Computed values

AM05 predicts that tetragonal beryllium telluride in P4<sub>2</sub>/mnm (+2% uniaxial strain along [110], other dimensions held) has a mean electronic relative permittivity of 6.997 and a long-wavelength refractive index (mean over directions) of 2.645. In the lab, unstrained BeTe (F-43m) shows an electronic permittivity of 6.9 and a refractive index of 2.65 (at 589 nm). DFT (PBEsol) gives cubic Li<sub>4</sub>MgZn<sub>3</sub>As<sub>4</sub> in P-43m (remark: doubtful) a mean electronic relative permittivity of 11.55, a mean lattice thermal conductivity at 300 K of 4.895 W/(m K), a mean lattice thermal conductivity at 300 K with a single isotope of each element of 5.002 W/(m K) and a long-wavelength refractive index (mean over directions) of 3.398.